| Formula | Symmetry | Case | Functional | Remark | Highest zone-center phonon frequency [cm⁻¹] | measured |
|---|---|---|---|---|---|---|
| Mg2YTaO6 | R3 | - | DFT (PBEsol) | without LO-TO splitting | 750 | - |
| BeHg3S4 | P-43m | - | DFT (PBEsol) | without LO-TO splitting | 480 | - |
| ZrTaV2O6 | R3 | - | MACE-MPA-0 (machine-learned potential) | without LO-TO splitting | 558 | - |
| Ni2Pd | P2/m | - | EAM (force field) | without LO-TO splitting | 276 | - |
| Cs2UO2Cl4 | C2/m | +0.75% isotropic strain within the (001) plane | DFT (r2SCAN) | without LO-TO splitting | 911 | unstrained Cs2UO2Cl4 (C2/m): highest zone-centre phonon = 922 cm⁻¹ (infrared spectroscopy) |
| Sr2IrPtSi2 | P-4m2 | - | BLYP | without LO-TO splitting | 321 | - |
| ScInO3 | R-3 | - | MACE-MPA-0 (machine-learned potential) | without LO-TO splitting | 583 | - |
| BaCuO2 | Cmmm | - | hybrid DFT (HSE06) | without LO-TO splitting | 521 | - |
| VCuSn2 | P4/mmm | - | PET-OMat-S (machine-learned potential) | not the ground state; without LO-TO splitting | 214 | - |
| La2Ir3Pd4 | Fmmm | - | DFT (PBEsol) | without LO-TO splitting | 230 | - |
| LaAu2Cd2 | I4/mmm | - | DFT (PBEsol) | without LO-TO splitting | 145 | - |
| LiBiO3 | R3c | - | DFT (PBEsol) | without LO-TO splitting | 612 | - |